Computed values

When rubidium copper nickel chloride (Rb₂CuNiCl₆) (P3̄m1, #164) is calculated with PBEsol (remark: doubtful: the average over energy may be far from the value at the Fermi level itself, and can even change the other way), the density of states within about 0.2 eV of the Fermi level is 0.741 states/eV per atom.

When ScSbSe₃ (P2₁/m, #11) (+1.6% biaxial strain in the (001) plane, other dimensions held) is calculated with HSE06+D3, the mean distance to the nearest neighbour is 2.672 Å, the shortest distance from Sc to its first shell of neighbours is 2.695 Å and the longest distance from Sc to its first shell of neighbours is 2.841 Å.

We ran PBEsol on FePt₃ intermetallic (I4/mmm, #139) (+1.5% biaxial strain in the (001) plane) (remark: doubtful) and found that its magnetocrystalline anisotropy (positive for an easy axis) is -0.232 meV/atom and its magnetocrystalline anisotropy per volume (positive for an easy axis) is -2.567 MJ/m³. Measurements on FePt3 (chemically disordered, Fm-3m) find a magnetic anisotropy constant of 0.006 MJ/m³ (film, uniaxial Ku, disordered by ion irradiation).

We ran HSE06 on Ge2Sn3ZnO6 (P4mm) and found that its mean electron mass is 0.38 m_e.

We ran HSE06 on Ga₄NPAs₂ (P3m1, #156) (at 2 GPa) and found that its theoretical band gap is 0.00 eV.

We ran HSE06+D3(BJ) on Zr₃S₂Te₂Se₂ (P1, #1) (P1 order with 67% unlike pairs) and found that its theoretical band gap is 0.64 eV.

When ZnMg₅Se₄Te₂ (P3m1, #156) is calculated with LC-ωPBE, the volume is 27.1 Å³/atom.

When calcium iron palladium silicide (CaFePdSi₂) (I4̄m2, #119) is calculated with PBEsol, the density of states within about 0.2 eV of the Fermi level is 0.472 states/eV per atom.

When Ta₂MoS₄Se₂ (P6̄m2, #187) (+3% biaxial strain in the (0001) plane, other dimensions held) is calculated with LDA, the density of states within about 0.2 eV of the Fermi level is 0.609 states/eV per atom, the energy relative to the unstrained cell is 25.46 meV/atom and the mean in-plane stress, positive in tension is 6.803 GPa.

When lithium beryllium tin selenide (Li₂BeSnSe₄) (I4̄, #82) (at 1 GPa) is calculated with GLLB-SC, the hole mass (harmonic mean over directions) is 0.641 m_e.

We ran HSE12 on sodium lithium zinc sulfide (NaLiZnS₂) (P3m1, #156) (-0.75% biaxial strain in the (0001) plane) and found that its theoretical band gap is 3.46 eV. In experiments on unstrained NaLiZnS2 (alloy, P-3m1), the band gap is 3.41 eV (UV-Vis transmission).

When HfZrW₄Mo₂C₆ (Pm, #6) is calculated with PET-OMat-S (machine-learned potential) (remark: without LO-TO splitting), the top optical phonon is 699 cm-1.

We ran PBEsol on L21 MnCo₂Ge and found that its reflectance at 589 nm is 58.63 %, its refractive index at 589 nm is 4.649, its refractive index at 193 nm is 1.947 and its extinction coefficient at 193 nm is 1.736.

When cobalt telluride (CoTe) (I4/m, #87) is calculated with PBEsol+DMFT, the largest lasting moment of a d shell in the paramagnet is 0.270 μB, the largest instantaneous moment of a d shell is 1.407 μB and the mass enhancement of the quasiparticles is 1.571.

When gallium indium oxide (GaInO₃) (R3m, #160) is calculated with PBEsol (remark: doubtful), the mean electronic relative permittivity is 5.875 and the long-wavelength refractive index (mean over directions) is 2.424.

We ran r²SCAN on V₄CrMn intermetallic (P4/mmm, #123) (-1.2% biaxial strain in the (100) plane) and found that its density of states within about 0.2 eV of the Fermi level is 0.814 states/eV per atom and its mean in-plane stress, positive in tension is -5.209 GPa.

When Ir₂AgCuAl₂ intermetallic (P4mm, #99) is calculated with PET-OMat-S (machine-learned potential) (remark: without LO-TO splitting), the top optical phonon is 337 cm-1.

When palladium gallium phosphide (Pd₅GaP) (P4/mmm, #123) is calculated with AM05, the energy of formation is -0.60 eV/atom.

When VFeCoGa intermetallic (F4̄3m, #216) (+1.6% uniaxial strain along [001]) is calculated with PBEsol, the density of states within about 0.2 eV of the Fermi level is 0.816 states/eV per atom, the mean Fermi velocity is 1.460 10⁵ m/s, the spin polarisation near the Fermi level is 78.18 %, the largest spin moment on one atom is 0.539 μB, the magnetocrystalline anisotropy (positive for an easy axis) is 0.006 meV/atom and the magnetocrystalline anisotropy per volume (positive for an easy axis) is 0.084 MJ/m³.

When Pt₅S₈Se₂ (P3̄m1, #164) (at 1.5 GPa) is calculated with LDA (remark: doubtful: the gap is so narrow that the bands may be crossed or inverted), the theoretical smallest direct gap is 0.543 eV.

We ran r²SCAN on Ga₅AlAs₄Sb₂ (P3m1, #156) (-1.2% biaxial strain in the (0001) plane) and found that its energy relative to the unstrained cell is 3.591 meV/atom and its mean in-plane stress, positive in tension is -1.920 GPa.

We ran HSEsol on AuAg₅ intermetallic (C2/m, #12) (at 16 GPa) and found that its theoretical band gap is 0.00 eV.

When chromium platinum sulfide (CrPt₃S₈) (C2/m, #12) is calculated with BEEF-vdW (remark: doubtful: it includes the strain energy of another functional's geometry), the energy of formation is -0.38 eV/atom.

When InSbF₆ (C2/m, #12) (+1.5% uniaxial strain along [100]) is calculated with HSE06, the mean electron mass is 0.49 m_e.

When Sr3Al3Ge2TaO14 (P321) is calculated with DD-RSH-CAM, the theoretical band gap is 8.02 eV.

We ran PBEsol on LiSb3O4Br2 (Amm2) (-2% biaxial strain in the (100) plane) and found that its theoretical band gap is 1.55 eV.

We ran PBEsol on Zr₃Sc₃Rh₄In₆ intermetallic (Amm2, #38) (at 8 GPa) and found that its volume is 18.3 Å³/atom.

When TaNb5W4Co2 (I4mm) is calculated with PET-OMat-S (machine-learned potential), the shear modulus (Hill average) is 64.07 GPa, the Young's modulus (Hill average) is 174.8 GPa, the elastic constant C11 is 303.4 GPa, the elastic constant C12 is 187.1 GPa, the elastic constant C13 is 151.5 GPa and the elastic constant C33 is 341.2 GPa.

When La₄Y₄SnGe₃S₂ (Amm2, #38) is calculated with r²SCAN, the volume is 29.2 Å³/atom.

When strontium titanium bismuth oxide (Sr₂TiBiO₆) (R3̄, #148) is calculated with AM05, the density of states within about 0.2 eV of the Fermi level is 0.240 states/eV per atom.

When lithium barium arsenide (Li₄BaAs₂) (R3̄m, #166) is calculated with r2SCAN+rVV10 (remark: doubtful: it includes the strain energy of another functional's geometry), the energy of formation is -1.01 eV/atom.

We ran r²SCAN on Hf₂ZrGeS₈ (Cmmm, #65) and found that its density of states within about 0.4 eV of the Fermi level is 0.192 states/eV per atom.